Calculated properties

orthorhombic ZnCd₃RbPAs₂ [Pmm2] by optB88-vdW -> volume 25 Å³/atom
rhombohedral NiCoIn₂Sb₂ [R3m], (101̄0) plane strained biaxially by +0.5% by DFT-r2SCAN (remark: without LO-TO splitting) -> highest zone-center phonon frequency 192 cm-1
orthorhombic CaSrBaAs₂ [Cmc2₁] by DFT-r2SCAN -> hole mass (harmonic mean over directions) 0.610 m_e
monoclinic VHfSi₂O₇ [C2], under an applied pressure of 3 GPa by DFT-r2SCAN -> largest spin moment on one atom 2.386 μB
monoclinic MoWSnTe₆ [Cm] by DFT-r2SCAN -> density of states within about 0.2 eV of the Fermi level 0.324 states/eV per atom
tetragonal AgPdY₂ [P4/mmm], (110) plane strained biaxially by +1% by DFT-PBEsol (remark: doubtful) -> mean Fermi velocity 4.665 10⁵ m/s
rhombohedral Pb₃HgSe₃Te [R3m], under an applied pressure of 6 GPa by DFT-r2SCAN (remark: without LO-TO splitting) -> highest zone-center phonon frequency 160 cm-1
cubic Hg₃PbTe₄ [P4̄3m] by DFT (LDA) -> formation energy -0.1 eV/atom
monoclinic ordered Sn₀.₅Si₀.₁₂₅Ge₀.₃₇₅ [Cm], uniaxial strain ∥ [001]: +1% by DFT-PBEsol -> lowest optical phonon at the zone centre (negative if imaginary) 35.99 cm⁻¹
SOCl2 [P21/m] by HSE06+D3(BJ) -> formation energy -0.7 eV/atom
Al3NPAs [P3m1], -1% uniaxial strain along [1-100] by DFT-PBEsol -> lowest optical phonon at the zone centre (negative if imaginary) 46.64 cm⁻¹
monoclinic InNaSTe [Cc] by DFT-PBEsol (remark: without LO-TO splitting) -> highest zone-center phonon frequency 312 cm-1
monoclinic GaAgMgTe₃ [Cm] by optPBE-vdW -> shear modulus (Hill average) 12.78 GPa, Young's modulus (Hill average) 34.35 GPa, Poisson's ratio (Hill average) 0.344, longitudinal speed of sound in a polycrystal 3.312 km/s, transverse speed of sound in a polycrystal 1.615 km/s, elastic Debye temperature 168.3 K
rhombohedral InHgPSe [R3m] by DFT-HSE06 -> calculated band gap 0.6 eV
1T-vanadium diselenide, uniaxial [0001] strain of +2%, laterally clamped by rVV10 -> density of states within about 0.2 eV of the Fermi level 0.528 states/eV per atom, mean Fermi velocity 2.819 10⁵ m/s, spin polarisation near the Fermi level 6.01 %, largest spin moment on one atom 0.838 μB, energy relative to the unstrained cell 1.071 meV/atom, uniaxial stress, positive in tension 0.787 GPa
rhombohedral CdPbSSe [R3m] by OFR2 -> hole mass (harmonic mean over directions) 0.493 m_e
rhombohedral GaSc₆N₇ [R3̄] by PET-OMat-S (machine-learned potential) (remark: without LO-TO splitting) -> highest zone-center phonon frequency 577 cm-1
rhombohedral Au₄LiY [R3m], lattice fixed to that of YPdAu₄ by DFT-PBEsol -> resistivity from phonons at 300 K (in the basal plane) 55.62 μΩ cm, resistivity from phonons at 300 K (along c) 99.62 μΩ cm, electron-phonon coupling constant λ 0.470, electrons' mean free path at 300 K 4.598 nm
cubic ordered Ti₀.₅Zr₀.₅Zn [Fm3̄m], lattice fixed to that of HfZrZn₂ by DFT (LDA) (remark: doubtful) -> mean Fermi velocity 2.562 10⁵ m/s
fluorite-type In₂Pt by DFT (LDA) -> volume 21 Å³/atom; vs lab value: volume = 21.48 Å³/atom (diffraction)
rhombohedral ScSI [R3̄m], lattice fixed to that of YSI by DD-RSH-CAM -> calculated smallest direct gap 3.875 eV
NbZr2TiN4 [Pmm2] by DFT-HSE06 -> calculated band gap 0.0 eV
tetragonal CuCdGe₂P₄ [I4̄] by DFT-r2SCAN -> density 4.516 g/cm³, mean distance to the nearest neighbour 2.325 Å, lattice constant a 5.525 Å, lattice constant c 10.72 Å, mean distance from the Cu site to its 4 nearest neighbours 2.278 Å
orthorhombic MoTa [Imma] by DFT-r2SCAN -> volume 17 Å³/atom